First-principles data

## InBP2 in R3m, (11-20) surface, 3.6 Å film
r2SCAN+SOC results
ionization potential: 5.56 eV

## In5P2As3 in R3m, (11-20) surface, 4.3 Å film
PBE results
ionization potential: 5.22 eV

## beta-GaN, (110) face, film thickness 9.5 Å
LDA results
ionization potential: 6.12 eV
lab value: GaN (P63mc): ionisation energy 7.5 eV (p-type; sum of electron affinity and band gap)

## tellurantimony (Sb2Te3), free-standing 2D crystal, 2-layer
LDA results
ionization potential: 5.07 eV

## TiHfSi2Te8, free-standing 2D crystal
PBE results
ionization potential: 4.63 eV

## KYS2 in R-3m, (11-20) surface, 6.1 Å film
HSE06@PBE results
ionization potential: 4.96 eV

## AlGaN2, film, in (11-20) orientation,, ≈8 Å thick, Ga → In substitution at the outermost Ga sites
PBE results
ionization potential: 5.17 eV

## InN, (10-10) face, film thickness 12.3 Å
PBEsol results
ionization potential: 5.18 eV

## SrCaO4 in I422, tetragonal, (100) face, film thickness 9.7 Å
PBEsol results
ionization potential: 3.78 eV

## Al2GaSb2As in Imm2, orthorhombic, (100) face, film thickness 4.3 Å
r2SCAN results
ionization potential: 5.45 eV

## orthorhombic CuSrO2, (001) face, film thickness 8.0 Å
PBEsol results
ionization potential: 3.99 eV

## Sn5S9Se in Cm, monoclinic, free-standing 2D crystal, 2-layer
LDA results
remark: doubtful
ionization potential: 6.48 eV

## VTaO5 in P21/m, monoclinic, (010) face, film thickness 5.6 Å
r2SCAN results
ionization potential: 7.24 eV

## BaSrBi4O8, sheet
PBEsol results
remark: doubtful
ionization potential: 4.92 eV

## Ga2AlPAs2 in P3m1, (11-20) surface, 7.9 Å film
PBE results
ionization potential: 5.22 eV

## AlGa2NAs2 in I-4m2, tetragonal, (100) face, film thickness 3.7 Å
PBEsol results
ionization potential: 4.84 eV

## Sb4SeTe5 in Cm, monoclinic, (010) face, film thickness 8.5 Å
PBE results
ionization potential: 4.95 eV

## BiTlSeTe in R3m, rhombohedral, (11-20) face, film thickness 4.4 Å
PBE results
ionization potential: 4.75 eV

## GeSiO4 in Cmmm, orthorhombic, (010) face, film thickness 9.2 Å
optB88-vdW results
ionization potential: 7.74 eV

## stishovite (SiO2), (001) face, film thickness 5.4 Å
RPBE results
ionization potential: 7.84 eV
lab value: SiO2 (amorphous): ionisation energy 9.4 eV

## Li3AlGa2S3Se3 in Cm, (010) surface, 5.5 Å film
PBEsol results
ionization potential: 5.03 eV

## Pt3Se4S2 in R3, rhombohedral, free-standing 2D crystal, 2-layer
PBE+D3(BJ) results
remark: doubtful
ionization potential: 4.69 eV

## WTaN2 in P3m1, trigonal, (11-20) face, film thickness 6.1 Å
r2SCAN results
ionization potential: 3.82 eV

## Ge2SSe in P21/m, monoclinic, free-standing 2D crystal, 2-layer
rev-vdW-DF2 results
ionization potential: 4.84 eV
lab value: Ge2SSe (alloy, Pnma): ionisation energy 5.6 eV (XPS)